Within r2SCAN+D3(BJ), GaIn3S2Se2 (space group Pm, No. 6) is found to have an a-axis lattice constant of 6.716 Å, a unit-cell parameter b of 3.869 Å and a unit cell dimension c of 16.42 Å.
Within r2SCAN+SOC, Mo6TaV (space group P4/mmm, No. 123) is found to have a density of states within about 0.4 eV of the Fermi energy of 0.496 states/eV per atom.
A neutral Al vacancy (8-fold site) in Al3NiPt4Y2 (space group P-4m2, No. 115) (30-atom cell) was studied in r²SCAN, where its density of states within about 0.4 eV of the Fermi energy equals 0.526 states/eV per atom.
In the lab, bulk BaAl2S4 (cubic, Pa-3) shows a band gap of 4.1 eV. A (100) slab of BaAl2S4 (barium thioaluminate) (space group I422, No. 97) (3.8 Å film) was studied in PBEsol, where its computed E_g^dir equals 3.105 eV.
A substitutional Te impurity at the Cu site in CuO (cupric oxide) (space group P42/mmc, No. 131) (1 in 16) was studied in r²SCAN, where its a-axis lattice constant equals 2.935 Å, its unit cell dimension c equals 5.172 Å, its mean dopant–neighbour distance over the 4 closest atoms equals 2.184 Å and its lattice volume change on a per-atom basis equals 3.748 %.
A (100) slab of Au2PbY2 (space group P42/mnm, No. 136) (15.9 Å film) was studied in PET-OMat-S (machine-learned potential), where its specific surface energy equals 0.96 J/m2.
Within PBEsol, Hf substituting for Ti (site 2 of 4) in Ti4Cu3Al (space group P4mm) (1 in 16) is found to have a substitutional energy of 0.09 eV.
A (100) slab of AgAu6In2 (space group P42/mnm, No. 136) (13.3 Å film) was studied in HSE06, where its work function Φ equals 4.45 eV.
Mn2Pd6Ag (space group C2/m) was studied in PET-OMat-S (machine-learned potential) (remark: not the ground state), where its isotropic shear modulus μ (Hill approximation) equals 46.60 GPa, its aggregate Young's modulus Y (VRH) equals 124.3 GPa, its Voigt-Reuss-Hill Poisson ratio ν_VRH equals 0.333, its longitudinal wave speed c_L in a polycrystal equals 4.273 km/s, its transverse acoustic velocity v_T in polycrystalline form equals 2.136 km/s and its elastic Debye temperature θ_D equals 286.3 K.
Cr6Ge6Nb (space group P6/mmm, No. 191) was studied in SCAN (remark: doubtful: it includes the strain energy of another functional's geometry), where its formation energy from the elements equals -0.12 eV per atom.
Within r²SCAN, In substituting for Al in a sheet of AlAsSiS (1 in 12) is found to have a substitutional energy of 0.72 eV.
A neutral Cs vacancy in Cs2IrO6Pd (space group P-3m1, No. 164) (30-atom cell, from the pure elements) was studied in PBEsol (remark: not the ground state), where its E_form equals 4.27 eV.
AsBePSn (space group Cc, No. 9) was studied in r²SCAN, where its a-axis lattice constant equals 7.793 Å, its unit-cell parameter b equals 7.794 Å and its unit cell dimension c equals 6.754 Å.
A substitutional Zn impurity at the Mg site in Ag5CuMg2 (space group Pbam, No. 55) (1 in 8) was studied in r2SCAN+SOC, where its density of states within about 0.4 eV of the Fermi energy equals 0.274 states/eV per atom.
Within PET-OMat-S (machine-learned potential), Au3Ca4Ir4Ru (space group P2/m, No. 10) is found to have a formation energy from the elements of -0.42 eV per atom.
InMgSc2 (space group Fm-3m, No. 225) was studied in HISS, where its density of states within about 0.4 eV of the Fermi energy equals 0.574 states/eV per atom.
Within PBEsol, NiRhRu4 (space group P3m1, No. 156) is found to have a cell volume per atom of 13.0 Å^3/atom.
Neutral Zr on the Ga site in C2GaSnZr4 (space group P-6m2, No. 187) (32-atom cell) was studied in HSE06, where its density of states within about 0.4 eV of the Fermi energy equals 0.355 states/eV per atom.
Within PET-OMat-S (machine-learned potential), a neutral Hf-on-Ir antisite (12-fold site) in HfIr6Si4 (space group P-6m2) (33-atom cell, from the pure elements) is found to have an E_form of 1.62 eV.
Si substituting for B in SrB2F8 (space group C2/m) (1 in 8) was studied in DD-r2SCANH, where its computed ε(lowest unoccupied) − ε(highest occupied) equals 6.696 eV, its net spin magnetisation per cell equals 1 Bohr magnetons and its maximum local spin moment equals 0.306 Bohr magnetons.
Measurements on LaNbO4 (C2/c) find an optical gap of 4.35 eV (from a fit that allows for excitons, at an unstated temperature, by diffuse reflectance, on a powder). A (010) slab of LaNbO4 (lanthanum niobate) (space group P2/c, No. 13) (17.0 Å film) was studied in r²SCAN, where its computed E_g^dir equals 3.941 eV.
In experiments on CuGe2P3 (F-43m), the hole mass is 0.56 m_e (optical effective mass, p-type, Hall and infrared reflectivity). Within r2SCAN+D3(BJ)-ATM, CuGe2P3 (space group Cc) (remark: doubtful: the gap is so narrow that the bands may be inverted) is found to have a reciprocal of the direction-averaged inverse hole effective mass of 0.164 m_0.
Within r2SCAN+rVV10, a freestanding sheet of At2Pb (space group R-3m, No. 166) (2 layers) is found to have a cleavage energy E_cl of 0.21 J/m2.
Within PBEsol+DMFT, CoPt3 (space group Pm-3m, No. 221) is found to have a largest persistent d-electron local moment in the paramagnet of 1.760 Bohr magnetons and a largest instantaneous d-shell moment m_inst of 1.986 Bohr magnetons.
Within vdW-DF-C09, a substitutional Se impurity at the As site (site 3 of 5) in Al4As5In2P (space group Cm, No. 8) (1 in 15) is found to have a computed maximum gap around the Fermi energy of 1.186 eV and a computed ε(lowest unoccupied) − ε(highest occupied) of 0.000 eV.
The (001) surface of Mn5Fe2 (space group C2/c) (9.4 Å film) was studied in PBEsol (remark: doubtful), where its density of states within about 0.2 eV of the Fermi energy equals 1.267 states/eV per atom, its spin polarization near E_F equals -2.29 % and its maximum local spin moment equals 2.865 Bohr magnetons.
Within PBEsol, a (100) slab of Fe3Ni2Pt4 (space group C2/m, No. 12) (3.9 Å film) (remark: doubtful: the result may have an error that comes from the set-up or the analysis) is found to have a maximum local spin moment of 3.076 Bohr magnetons.
Within DD-r2SCANH, ordered Sc0.5Al0.5N (space group P2/m, No. 10) is found to have a computed maximum gap around the Fermi energy of 2.120 eV and a computed ε(lowest unoccupied) − ε(highest occupied) of 2.120 eV.
Within r²SCAN, Al substituting for Zn in SrNiCuZn (space group R3m) (1 in 8) is found to have a substitutional energy of -0.54 eV.
A substitutional Zn impurity at the Ti site in CaO4Ti2 (space group Cmcm, No. 63) (1 in 12) was studied in PBEsol, where its density of states within about 0.4 eV of the Fermi energy equals 0.393 states/eV per atom.
Within HSE06, V substituting for Nb in Cs2NaNbOF5 (space group I4mm) (1 in 4) is found to have a substitutional energy of -3.79 eV.
Within r²SCAN, Sb substituting for Zr in AlB2-type ZrB2 (space group P6/mmm) (4.17% Sb) is found to have a density of states within about 0.4 eV of the Fermi energy of 0.119 states/eV per atom.